compound & space group & case & theory & remark & result & experiment \\
\hline
Ag2ZnGeS4 & I-42m & - & r²SCAN & - & volume per atom 21 Å^3/atom & - \\
tetragonal NpAsTe & P4/nmm & under uniaxial strain of +2% in the [001] direction & BEEF-vdW & - & volume per atom 26 Å^3/atom & - \\
tetragonal Ge$_4$SSe$_3$ & P4/mmm & - & LDA & doubtful: it includes the strain energy of another functional's geometry & ΔE$_f$ -0.3 eV per atom & - \\
trigonal Fe$_6$O & P$\bar{3}$1m & - & PBEsol & - & ΔE$_f$ -0.1 eV per atom & - \\
tetragonal MnFe$_5$In$_4$ & P4/mmm & - & r²SCAN & - & magnetic moment per atom 1.4 μB per atom & - \\
monoclinic Ga$_2$Sc$_3$N$_5$ & C2/m & - & HSE06 & - & calculated direct band gap 2.648 eV & - \\
CdI2-type SiS$_2$ & - & sheared by +4.5% between the [0001] and [1$\bar{1}$00] axes & PBEsol+D3(BJ) & - & calculated direct band gap 1.882 eV & - \\
ferruccite (NaBF4) & Cmcm & +2.4% uniaxial strain along [001] & LDA & - & volume per atom 11 Å^3/atom & unstrained NaBF4 (Cmcm): volume 12.11 Å³/atom (diffraction) \\
tetragonal Cs$_3$FeO$_4$ & I4/mmm & - & SCAN+rVV10 & - & calculated E$_g$ 0.4 eV & - \\
PtNi2Si & I-4m2 & on the lattice of PtNi2Ga & r²SCAN & - & ⟨d$_{NN}$⟩ 2.580 Å; ⟨d⟩ from the Si site to its 12 NNs 2.606 Å & - \\
rhombohedral Cd$_2$Pb$_3$S$_3$Se$_2$ & R$\bar{3}$m & in the Mg$_2$Pb$_3$S$_3$Se$_2$ lattice & WC & - & calculated direct band gap 0.643 eV & - \\
hexagonal Zr$_3$Ti$_3$CoSeS & P$\bar{6}$ & - & HSE06 & - & stiffness matrix element C33 254.8 GPa; stiffness matrix element C44 110.2 GPa; ν$_{VRH}$ 0.253; v$_L$ (polycrystal) 6.381 km s⁻¹; transverse acoustic velocity v$_T$ in polycrystalline form 3.669 km s⁻¹; elastic-constant Debye temperature T$_D$ 476.6 K & - \\